PET-OMat-S (machine-learned potential) gives Ruddlesden-Popper Ba2SnO4 (ε_[001] = -0.8%, uniaxial) an average volume per atom of 17.1 Å³/atom. When unstrained Ba2SnO4 (I4/mmm) is measured, the volume is 16.17 Å³/atom (diffraction).